CdPd2Te6 (R-3) by r2SCAN+rVV10 => shear modulus G 19 GPa, Young's modulus (Y) 51 GPa
tetragonal CrWTa₅C₅ (No. 129) by r2SCAN => shear modulus G 192 GPa, Young's modulus (Y) 465 GPa
cubic Ga₇Pd₁₆Hf₆ (No. 225) by r2SCAN => shear modulus G 58 GPa, Young's modulus (Y) 156 GPa
monoclinic Al₄BeSbAs₃Te (No. 8) by r2SCAN => shear modulus G 41 GPa, Young's modulus (Y) 102 GPa
Si15C17 (P-42m) by r2SCAN => shear modulus G 209 GPa, Young's modulus (Y) 483 GPa
Ba3SrSi2 (P21/m) by PBEsol => shear modulus G 15 GPa, Young's modulus (Y) 38 GPa
tetragonal CaCs₂SiTe₄ (No. 121) by r2SCAN+rVV10 => shear modulus G 7 GPa, Young's modulus (Y) 18 GPa
Ba9Sc2Hf6O23F2 (I-4m2) by r2SCAN => shear modulus G 89 GPa, Young's modulus (Y) 223 GPa
Sn2ClF5 (P1) by r2SCAN+rVV10 => shear modulus G 16 GPa, Young's modulus (Y) 39 GPa
monoclinic NbNaS₆ (No. 9) by r2SCAN+rVV10 => shear modulus G 15 GPa, Young's modulus (Y) 38 GPa
rhombohedral Fe₂SiO₄ (No. 148) by r2SCAN+U => shear modulus G 22 GPa, Young's modulus (Y) 63 GPa; vs observed: Fe2SiO4 (Pnma): Young's modulus = 141 GPa (296 K, from the bulk modulus and Poisson's ratio measured by Chung); Fe2SiO4 (fayalite, Pnma): shear modulus = 50 GPa
monoclinic Cd₇Ca₈As₆Se₆ (No. 6) by r2SCAN+rVV10 => shear modulus G 30 GPa, Young's modulus (Y) 77 GPa
Sr2MgO2Cl2 (I4/mmm) by r2SCAN+rVV10 => shear modulus G 44 GPa, Young's modulus (Y) 109 GPa
orthorhombic CuRbSe (No. 62) by r2SCAN+rVV10 => shear modulus G 9 GPa, Young's modulus (Y) 23 GPa
tetragonal MnKTe₂ (No. 119) by r2SCAN => shear modulus G 9 GPa, Young's modulus (Y) 23 GPa
Hf2N (Pnnm) by r2SCAN => shear modulus G 119 GPa, Young's modulus (Y) 298 GPa